Computed values

ScTlS2 (space group P63/mmc), -1.2% biaxial strain in the (10-10) plane
functional: PBE
remark: without LO-TO splitting
highest Γ-point phonon frequency: 350 cm^-1

ReWS2Te2 (space group P-6m2)
functional: LDA
DOS within ~0.2 eV of E_F: 0.383 states/eV per atom

α-quartz GeO2 (space group P3121), at 5 GPa
functional: PBEsol0
theoretical minimum vertical band gap: 5.726 eV
measured: GeO2 (hexagonal, quartz type, P3121) at ambient pressure: band gap = 6.6 eV

Al2ScInS6 (space group Cm)
functional: MACE-MPA-0+D3(BJ) (machine-learned potential)
compression modulus: 61 GPa

Pd2SrGe2 (space group I4/mmm)
functional: PBE
DOS within ~0.2 eV of E_F: 0.561 states/eV per atom

Al4CuIr (space group P4/mmm)
functional: MS2
DOS within ~0.2 eV of E_F: 0.409 states/eV per atom

Zn4Hg3MgS8 (space group Pm), +2.25% uniaxial deformation along [100]
functional: PBE0@PBE
theoretical energy gap: 2.41 eV

Cs2InNiF6 (space group Fm-3m)
functional: PBE+U
V/N: 17.6 Å³ per atom

ordered Ge0.25Si0.75 (space group R3m)
functional: Tersoff (force field)
remark: without LO-TO splitting
highest Γ-point phonon frequency: 518 cm^-1
measured: Ge0.25Si0.75 (diamond-type random alloy, Fd-3m): highest zone-centre phonon = 502 cm⁻¹ (film, 300 K, Raman scattering)

ordered InSe0.5S0.5, 2D sheet, uniaxial Δa/a_0 = +4.8%, with a the shortest lattice vector
functional: PBE
cell length a: 4.180 Å
b lattice parameter: 20.42 Å
mean distance to the closest neighbouring atom: 2.594 Å
thickness between the outermost atoms: 5.437 Å
smallest first-neighbour distance of selenium: 2.659 Å
longest center-to-vertex distance in the Se coordination polyhedron: 2.693 Å

ordered Ga0.5Al0.5Bi (space group P3m1)
functional: r²SCAN
V/N: 32.2 Å³ per atom

ZnBe5Hg3Cd3S12 (space group P31m)
functional: PBE
CBM effective mass: 0.17 m_0

Ga3InNAs3 (space group Pmm2)
functional: PET-OMAD-S+D3(BJ) (machine-learned potential)
G_Hill: 39.24 GPa
isotropic Young's modulus in the Voigt–Reuss–Hill (VRH) scheme: 101.4 GPa

cubic perovskite SnPbO3
functional: GW (G0W0 from PBE)
theoretical energy gap: 2.06 eV
measured: SnPbO3 (Fd-3m): band gap = 2.8 eV (powder, UV-vis diffuse reflectance)

Sn2CO2, 2D sheet, biaxial strain ε_∥ = +1.5%
functional: r²SCAN
theoretical minimum vertical band gap: 1.328 eV

HfZrN2 (space group Pmmn), -1% biaxial strain in the (001) plane
functional: PBE
V/N: 11.7 Å³ per atom

Ti2ZrPb3O9 (space group P4mm), (001) in-plane biaxial strain of +1%
functional: HSE06
theoretical minimum vertical band gap: 3.193 eV

Ni2Pt (space group I4/mmm)
functional: r²SCAN
net spin moment: 0.62 μ_B/atom

cubic perovskite CdRbF3
functional: PBEsol
CBM effective mass: 0.42 m_0

VThB4 (space group Cmmm)
functional: PBEsol
V/N: 10.7 Å³ per atom

Ti2NbHfSi4 (space group Pmmm), (100) in-plane biaxial strain of +0.75%
functional: MACE-MPA-0 (machine-learned potential)
V/N: 15.8 Å³ per atom

Hf4CP3 (space group Pmmm)
functional: rSCAN
DOS within ~0.2 eV of E_F: 0.357 states/eV per atom

VNbO5 (space group Cm), -3.6% equibiaxial strain in (001), other strain components zero
functional: mBJ
remark: doubtful
harmonic average of the effective mass of holes over crystal directions: 2.362 m_0

MnTe (space group P63/mmc), -1.2% biaxial strain in the (0001) plane
functional: PBE
remark: doubtful: it relaxed to a cell whose proportions differ from the given one's by over 8%
V/N: 23.9 Å³ per atom
measured: unstrained MnTe (Fm-3m): volume = 26.73 Å³/atom (diffraction)